DFT results

## GeSiC$_2$ (P3m1), P3m1 ordering, 12% unlike pairs
PBEsol results
volume: 11.2 Å³ per atom

## MnO (I$\bar{4}$m2)
PBEsol results
volume: 12.0 Å³ per atom
experimental value: MnO (Fm-3m): volume 11.02 Å³/atom (diffraction)

## Y$_2$Ni$_2$BiSb (R3m), -3% isotropic strain within the (0001) plane
PET-OMat-S (machine-learned potential) results
volume: 21.3 Å³ per atom

## Ti$_7$C$_3$N$_4$ (R3m)
PET-MAD-S 1.6 (machine-learned potential) results
volume: 9.8 Å³ per atom

## SiTeO$_4$ (Cmmm)
PBEsol results
volume: 11.0 Å³ per atom

## Rb4GeS4 (P-43m), -3% biaxial strain in the (001) plane
SevenNet-0 (machine-learned potential) results
volume: 33.3 Å³ per atom

## 1T-HfSe$_2$ (P$\bar{3}$m1)
PBE+D3(BJ) results
volume: 24.3 Å³ per atom

## TiNbMo$_2$ (Fm$\bar{3}$m)
PBEsol results
volume: 15.8 Å³ per atom